| Formula | Symmetry | Case | Method | Remark | Result | experiment |
|---|---|---|---|---|---|---|
| BiIn3O6 | Ia-3 | - | r²SCAN | - | shear modulus μ 54 GPa; Young's modulus E 146 GPa | - |
| Ac₂O₂S | P3̄m1 | - | r2SCAN+rVV10 | - | magnetic moment per atom 0.00 μB/atom | - |
| BeAl₄B₂O₁₀ | P2₁/c | - | r²SCAN | - | E_f -3.03 eV atom⁻¹ | - |
| BaSrAl₂Ge₂N₆ | P2₁ | - | DD-RSH-CAM | - | theoretical band gap energy Eg from DD-RSH-CAM 4.73 eV | - |
| MgV₃Ru₄ | Im3̄m | - | r²SCAN | - | magnetic moment per atom 0.10 μB/atom | - |
| GaZr₄Si₂Te₄ | P2/m | spin-paired calculation | r²SCAN | - | E_f -0.82 eV atom⁻¹ | - |
| Al₂SbTe | P3̄m1 | - | r2SCAN+rVV10 | - | shear modulus μ 19 GPa; Young's modulus E 48 GPa | - |
| CeNb₂C₃ | C2/m | - | r²SCAN | - | volume 13.0 Å³ per atom | - |
| La₂NiRuGe₂ | P4̄m2 | - | r²SCAN | - | density 7.49 g/cm3; signed distance to the hull of all other phases (positive above) 66 meV atom⁻¹; cohesive energy Ec 5.12 eV atom⁻¹; N(EF) 0.44 per eV per atom | - |
| Hf2Sb | I4/mmm | - | PBEsol | - | density 12.40 g/cm3; signed distance to the hull of all other phases (positive above) 18 meV atom⁻¹; N(EF) 0.64 per eV per atom | - |
| CuTe | P-3m1 | (0001) surface | RPBE | - | RPBE-calculated adsorption energy E_ads for CO -0.01 eV; RPBE-calculated adsorption energy E_ads for COOH 0.91 eV; E_ads(CO) − E_ads(COOH) (RPBE) -0.92 eV | - |
| YZrF₇ | P2₁ | - | r²SCAN | - | shear modulus μ 32 GPa; Young's modulus E 79 GPa | - |
| Hf4Nb2Pt6In4SnSb | C2 | neutral In vacancy, In-rich | r²SCAN | - | energy of formation 3.24 eV | - |
| Zn₅TeS₆ | C2/c | - | r2SCAN+rVV10 | - | E_f -0.77 eV atom⁻¹ | - |
| CrTi₃O₈ | Cmmm | - | HSE06 | - | magnetic moment per atom 0.00 μB/atom | - |
| Li₅Mg₂N₃ | R3m | - | r²SCAN | - | theoretical band-gap energy 0.64 eV | - |
| Hf4O7(CO3) | P-1 | (001) surface | r²SCAN | - | ionisation energy 8.45 eV | - |
| Na5AlO4 | Pmmn | - | r²SCAN | - | volume 13.6 Å³ per atom | Na5AlO4 (Pbca): volume 13.29 Å³/atom (diffraction) |
| NaNd₂Co₂Si₂ | I4/mmm | - | r2SCAN+rVV10 | - | K0 33 GPa | - |
| Sr₂Ca₇N₆ | Cm | - | HSE06 | - | theoretical band-gap energy 2.22 eV | - |
| La₃MnSi₅ | Fdd2 | - | r²SCAN | - | shear modulus μ 55 GPa; Young's modulus E 135 GPa | - |
| CuSe | P63mc | - | r2SCAN+rVV10 | - | density 5.98 g/cm3; signed distance to the hull of all other phases (positive above) 33 meV atom⁻¹; cohesive energy Ec 3.57 eV atom⁻¹; N(EF) 0.71 per eV per atom | CuSe (P63/mmc): cohesive energy 603 kJ/mol (heats of formation); CuSe (klockmannite, P63/mmc): density 6.128 g/cm³ (298 K, X-ray cell volume) |
| ScGaO₃ | Pnma | - | r2SCAN, of the electrons alone, at long wavelengths | - | birefringence δ 0.059; optical refractive index 2.121 | - |
| RbBaZrNbO6 | F-43m | - | DD-RSH-CAM with spin-orbit coupling | - | theoretical smallest vertical gap relative to the band gap Eg, both from DD-RSH-CAM 0.00 eV | - |
| CdSiN₂ | Pna2₁ | - | an optimally tuned hybrid with spin-orbit coupling | - | theoretical band-gap energy 3.23 eV | - |
| BaTa₁₆Ru₉ | P4/nmm | - | r²SCAN | - | E_f -0.28 eV atom⁻¹ | - |
| HgSn₁₅S₁₆ | Cmc2₁ | (001) surface plane | r2SCAN+rVV10 | - | surface energy per unit area 0.26 J/m^2 | - |
| Ti₃AgAu₂Al₃ | Cmcm | - | r²SCAN | the magnetic order is undecided | largest local moment 0.81 μ_B; magnetization 0.00 T; absolute spin polarisation at the Fermi level 0.00 %; energy by which FM order is favored over the best competing order -12.6 meV per magnetic atom | - |
| Ga10As13I3 | Pm-3 | - | r²SCAN | - | K0 61 GPa | - |
| Ti₂Si₂Se | P4/nmm | - | r²SCAN | - | density 4.48 g/cm3; signed distance to the hull of all other phases (positive above) 298 meV atom⁻¹; cohesive energy Ec 4.82 eV atom⁻¹; N(EF) 0.41 per eV per atom | - |
| Y₇Cu₁₆Sc₈AsTe₃₂ | Cm | - | HSEsol | - | density 6.05 g/cm3; signed distance to the hull of all other phases (positive above) 35 meV atom⁻¹ | - |
| h-MgO | P6₃/mmc | - | r²SCAN | - | r2SCAN-calculated ε_inf 2.82 | MgO (Fm-3m): electronic permittivity 3 (from n squared) |